DFT results

* Cu3Fe5S8 (space group Pmc2_1, #26): r2SCAN computed least direct gap 0.77 eV
* KLaSiS4 (space group P2_1, #4): HSE06 computed least direct gap 3.69 eV
* Ni2P2O7 (nickel(II) pyrophosphate) (space group P-31m, #162): HSE06 computed least direct gap 5.44 eV
* K2PdBr4 (space group P4/mmm): HSEsol computed least direct gap 2.64 eV, density 3.58 g/cm³, energy above competing phases -40 meV/atom [lab value: optical gap 1.82 eV (single crystal, 8 K, optical absorption), density 3.559 g/cm³]
* spinel cobalt orthotitanate (space group Fd-3m, #227): r²SCAN+U computed least direct gap 2.54 eV
* IrSeI (space group Pnma, #62): HSE06 computed least direct gap 0.88 eV
* Tl2SnCl6 (thallium hexachlorostannate) (space group Fm-3m, #225): HSE06 computed least direct gap 3.70 eV
* K2CuInP2 (space group Ibam, #72): HSE06 computed least direct gap 1.09 eV
* Li3Ta2S4Cl (space group R-3m): HSE06 computed least direct gap 2.02 eV
* BaSnS3 (space group Imma, #74): HSE06 computed least direct gap 0.51 eV
* FeZr2S4 (space group Cm, #8): r2SCAN computed least direct gap 0.43 eV
* Cs2CeAt6 (space group C2/m, #12): HSE06 computed least direct gap 1.51 eV
* LiMg2GaS4 (space group I-4, #82): HSEsol computed least direct gap 4.09 eV, density 2.52 g/cm³
* Rb3Au3Sb2 (space group R-3m, #166): HSEsol computed least direct gap 1.62 eV, computed band gap with spin-orbit coupling 1.46 eV, density 6.94 g/cm³, energy above competing phases -38 meV/atom
* CsPbBi (space group Imm2, #44): HSE06 computed least direct gap 0.89 eV
* Li9Pd2O4F5 (space group Immm): HSE06 computed least direct gap 4.19 eV
* KBO2 (potassium metaborate) (space group Cmc2_1, #36): HSE06 computed least direct gap 5.83 eV, density 2.31 g/cm³, energy above competing phases 50 meV/atom [lab value: KBO2 (R-3c): density 2.3 g/cm³ (298 K)]
* KAuTe (space group Cmcm, #63): HSE06 computed least direct gap 2.83 eV
* hexagonal Li2O2 (space group P63/mmc): r²SCANh computed least direct gap 4.08 eV, density 2.41 g/cm³, energy above competing phases -22 meV/atom [lab value: optical gap 3.0 eV (powder, 295 K, UV/Vis diffuse reflectance), density 2.31 g/cm³]
* Rb2SiF6 (rubidium fluorosilicate) (space group Fm-3m, #225): HSE06 computed least direct gap 9.57 eV
* Tl3ScF6 (space group Fm-3m, #225): HSE06 computed least direct gap 4.37 eV
* Rb3Bi2Br9 (space group P1, #1): r2SCAN computed least direct gap 3.75 eV [lab value: Rb3Bi2Br9 (orthorhombic, Pnma): band gap 2.62 eV]
* Cs2WO4 (cesium tungstate) (space group C2/m, #12): HSE06 computed least direct gap 6.29 eV, density 5.06 g/cm³, energy above competing phases -174 meV/atom
* Sr2CoSbO6 (space group P-1, #2): PBE computed least direct gap 0.27 eV